First-principles data

* Gd3Pd6Ga2 (Im-3m): DFT (r2SCAN) cell volume per atom 19.2 Å^3/atom
* Sr4As3 (Pbam): r2SCAN+rVV10 cell volume per atom 30.3 Å^3/atom [lab value: volume = 30.46 Å³/atom (diffraction)]
* MoGe (P2_13): r2SCAN+rVV10 cell volume per atom 15.2 Å^3/atom
* ScSe3 (Cmcm): r2SCAN+D4 cell volume per atom 21.1 Å^3/atom
* PdAg40Au15 (P1): DFT (r2SCAN) cell volume per atom 17.3 Å^3/atom
* hP12-WB2 (P63/mmc): DFT (PBEsol) cell volume per atom 9.1 Å^3/atom [lab value: volume = 8.91 Å³/atom (diffraction)]
* NaNi6Ge4 (R-3m): DFT (r2SCAN) cell volume per atom 12.7 Å^3/atom
* TiCrC2 (P6_3/mmc): r2SCAN+rVV10 cell volume per atom 9.0 Å^3/atom
* In11TiW12O48 (Cmmm): hybrid DFT (HSE06) cell volume per atom 11.9 Å^3/atom
* Na2Pd3Tl (R-3m): DFT (r2SCAN) cell volume per atom 19.6 Å^3/atom
* TaPd6Cd (P4/mmm): DFT (r2SCAN) cell volume per atom 15.5 Å^3/atom
* ScTi2N2 (C2/m): DFT (r2SCAN) cell volume per atom 12.1 Å^3/atom
* Li2HgSiSe4 (I-42m): r2SCAN+rVV10 cell volume per atom 23.6 Å^3/atom
* Li5Bi (R-3m): DFT (r2SCAN) cell volume per atom 19.4 Å^3/atom
* Y2Mn5Co12 (R-3m): DFT (r2SCAN) cell volume per atom 13.5 Å^3/atom
* Pd48BeP15 (Cm): DFT (r2SCAN) cell volume per atom 14.6 Å^3/atom
* Hf12Zr4N15F (P-3m1), without spin polarization: DFT (r2SCAN) cell volume per atom 11.8 Å^3/atom
* RbYSe2 (R-3m): r2SCAN+rVV10 cell volume per atom 30.2 Å^3/atom
* Lu16Bi15AuO48 (P1), without spin polarization: DFT (r2SCAN) cell volume per atom 15.1 Å^3/atom
* Zn5Te4S (I-4): r2SCAN+rVV10 cell volume per atom 26.3 Å^3/atom
* Mg5Ag3 (Im-3m): DFT (r2SCAN) cell volume per atom 18.8 Å^3/atom
* Sm3Co2Ge3 (Cmcm): DFT (r2SCAN) cell volume per atom 20.1 Å^3/atom
* Cu7RuV8O32 (P1): r2SCAN+U+rVV10 cell volume per atom 10.6 Å^3/atom
* ScMg2Pt (Fm-3m): DFT (r2SCAN) cell volume per atom 17.7 Å^3/atom